DFT results

## orthorhombic ordered Nb₀.₈Ta₀.₂W₀.₄Mo₀.₆ in Amm2, No. 38
PET-OMat-S (machine-learned potential) results
bulk modulus: 216 GPa

## tetragonal C1 Ge3 in P-4m2, No. 115
PBEsol results
bulk modulus: 104 GPa

## monoclinic ordered Ga₂S₁.₅Te₁.₅ in Cm, No. 8
LDA results
remark: doubtful: it includes the strain energy of another functional's geometry
energy of formation: -0.28 eV/atom

## rhombohedral ordered ZrNCl₀.₅Br₀.₅ in R3m, No. 160
SevenNet-l3i5+D3(BJ) (machine-learned potential) results
shear modulus (Hill average): 24.92 GPa
Young's modulus (Hill average): 64.95 GPa
elastic constant C11: 161.3 GPa
elastic constant C12: 85.77 GPa
elastic constant C13: 19.88 GPa
elastic constant C33: 46.65 GPa

## Al2PAs in R3m
PBEsol results
remark: without LO-TO splitting
top optical phonon: 417 cm-1

## MoSSe in P-6m2, P substituting for S, 1 in 8
rev-vdW-DF2 results
calculated widest gap near the Fermi level: 0.419 eV
calculated gap between filled and empty levels: 0.000 eV
experiment: MoSSe (P3m1): band gap = 1.96 eV (film, 1 layer, 13 K, scanning tunnelling spectroscopy)

## LiRh2Si2 in P4/mbm, neutral Si vacancy, 30-atom cell
r2SCAN results
mean outward shift of the defect site's first shell of neighbours: -0.103 Å
largest shift of a host atom: 0.604 Å

## orthorhombic C6 Li1 Na5(010) surface in Imm2, No. 44, 6.1 Å thick film
PET-OMat-S (machine-learned potential) results
surface energy: 0.40 J/m2

## trigonal Al3 As2 P1 in P3m1, No. 156
PBE results
lattice constant a: 4.002 Å
lattice constant c: 9.805 Å
density: 3.197 g/cm³
mean distance to the nearest neighbour: 2.433 Å
shortest distance between two atoms: 2.390 Å

## C1 S1 Si1 Zn1, (11-20) slab, thickness t ≈ 8 Å (ordered-cell indices), Te substitution at the outermost S sites
HSE06@PBE results
ionization energy: 5.00 eV

## tetragonal Co1 Ga8 Lu2 in P4/mmm, No. 123, gallium-site aluminum (site 1 of 3), Al doping level: 12.5%
BLYP results
density of states within about 0.4 eV of the Fermi level: 0.378 states/eV per atom

## HfTi3N4 in Cmmm, Bi substituting for Ti (site 1 of 2), 1 in 12
r²SCAN+SOC results
density of states within about 0.4 eV of the Fermi level: 0.422 states/eV per atom

## orthorhombic Ag1 As2 Cu1 S2(100) surface in Pmn2₁, No. 31, 5.8 Å thick film
PBE results
surface energy: 0.27 J/m2

## CoNi3Si8 in Pm-3m, Zn substituting for Si, 1 in 16
revPBE results
remark: doubtful: it includes the strain energy of another functional's geometry
substitution energy: 0.22 eV

## NbRu2Al in P4/mmm, (110) surface, 4.3 Å film
PBEsol results
remark: doubtful: it includes the strain energy of another functional's geometry
surface energy: 2.46 J/m2

## B2 RuTi(110) surface in Pm-3m, No. 221, 6.5 Å thick film
PBEsol results
mean distance to the nearest neighbour: 2.592 Å
distance between the film's outermost nuclei: 4.299 Å
shortest distance between two atoms: 2.550 Å

## tetragonal Pb1 S2 Se2 Sn3 in P4/mmm, No. 123
PBEsol results
shear modulus (Hill average): 30.99 GPa
Young's modulus (Hill average): 79.20 GPa
Poisson's ratio (Hill average): 0.278
longitudinal speed of sound in a polycrystal: 3.971 km/s
transverse speed of sound in a polycrystal: 2.203 km/s
elastic Debye temperature: 248.1 K

## hexagonal WP (tungsten phosphide) in P-6m2, No. 187, neutral interstitial tungsten, supercell of 36 atoms, under tungsten-rich conditions
PBEsol results
defect formation energy: 8.66 eV

## monoclinic GaAlO3 in C2/m, (001) surface, 11.0 Å film
PBE0@PBE results
calculated smallest direct gap: 4.237 eV
experiment: GaAlO3 (alloy, R-3c): band gap = 6.45 eV (film, XPS energy-loss onset)

## hexagonal Au1 Pt1(11-20) surface in P-6m2, No. 187, 8.3 Å thick film
PBEsol results
density of states within about 0.2 eV of the Fermi level: 0.797 states/eV per atom

## hexagonal C6 Y1 in P6₃/mmc, No. 194, neutral vacancy on the carbon sublattice, supercell of 42 atoms, under carbon-rich conditions
vdW-DF results
remark: doubtful: it includes the strain energy of another functional's geometry
defect formation energy: 1.42 eV

## In in I4/mmm, (001) surface, 10.8 Å film
PBEsol results
work function: 4.06 eV
experiment: In (tetragonal, I4/mmm): work function = 4.12 eV

## hexagonal Ca4 Sb2 Se1(11-20) surface in P-6m2, No. 187, 7.4 Å thick film
PBEsol results
electron affinity: 3.00 eV

## ZnCdO2 in P4/mmm
r2SCAN results
bulk modulus: 165 GPa

## rutile GeO2 in P42/mnm, F substituting for O, 1 in 16
PBE results
lattice constant a: 4.535 Å
lattice constant c: 2.955 Å
mean distance from the doped site to its 3 nearest neighbours: 2.104 Å
change in volume per atom: 3.628 %

## cubic IrS₂ (iridium disulfide) in Pa-3, No. 205, iridium-site iron, on 1 of 8 sublattice sites
r2SCAN results
remark: doubtful: it includes the strain energy of another functional's geometry
substitution energy: -0.04 eV

## zircon-type yttrium orthovanadate
PBE0 results
calculated widest gap near the Fermi level: 5.182 eV
calculated gap between filled and empty levels: 5.182 eV
experiment: band gap = 3.8 eV

## rhombohedral O6 Ru1 Sc1 Sr2 in R-3, No. 148
PBE results
lattice constant a: 5.708 Å
lattice constant c: 13.83 Å
density: 5.326 g/cm³
mean distance to the nearest neighbour: 2.101 Å
mean distance from Sr to its 12 nearest neighbours: 2.851 Å

## YScO3 in R32, F substituting for O (site 1 of 2), 1 in 18
r2SCAN results
substitution energy: 1.55 eV

## monoclinic N7 Sc5 Y2 in C2/m, No. 12
TPSS results
remark: doubtful: it includes the strain energy of another functional's geometry
energy of formation: -1.92 eV/atom

## triclinic Ge1 N4 O2 Si2 Zr1 in P1, No. 1
PBEsol results
energy of formation: -1.49 eV/atom

## tetragonal Ba1 Pt1 Si3 in I4mm, No. 107, barium-site calcium, on 1 of 5 sublattice sites
r²SCAN+SOC results
remark: doubtful: it includes the strain energy of another functional's geometry
substitution energy: -0.07 eV